DFT results

| Formula | Space group | System | Method | Remark | Calculated band gap [eV] | measured |
|---|---|---|---|---|---|---|
| Pb$_4$Mg$_2$S$_3$Se$_3$ | C2/m | - | LAK | - | 1.29 | - |
| yttrium platinum antimonide (YPtSb) | F$\bar{4}$3m | - | PBEsol0 | - | 1.62 | band gap = 0.16 eV (high-temperature resistivity) |
| In$_4$Ga$_2$AlAsSb$_6$ | Cm | - | HISS | - | 0.86 | - |
| Cs$_3$NaMoWO$_8$ | P3m1 | biaxially strained by -0.5% in the (0001) plane | HSE06 hybrid DFT | - | 6.20 | - |
| Al$_4$SnSiTe$_2$ | I$\bar{4}$ | - | rSCAN | - | 1.25 | - |
| silver lithium iodide (Ag$_4$LiI$_5$) | R$\bar{3}$m | - | r2SCAN+SOC | - | 1.33 | - |
| indium gallium arsenide (InGa$_2$As$_3$) | Pmm2 | - | revTPSS | - | 0.17 | - |
| scandium aluminum tantalum oxide (ScAlTa$_2$O$_8$) | Cmmm | - | HSE06 hybrid DFT | - | 3.94 | - |
| Fe$_3$GeAl$_2$ | P4/mmm | - | HSE06 hybrid DFT | doubtful: the cell isn't fully relaxed | 0.00 | - |
| cesium telluride (Cs$_2$Te) | Fm$\bar{3}$m | - | HSE06 hybrid DFT | - | 2.57 | Cs2Te (Pnma): band gap = 3.3 eV |
| cadmium mercury zinc sulfide (Cd$_3$Hg$_2$Zn$_3$S$_8$) | P3m1 | - | RS-DDH | - | 1.70 | - |
| intermetallic ScAgCuIn | F$\bar{4}$3m | biaxially strained by +1% in the (001) plane | GGA-PBEsol | - | 0.00 | - |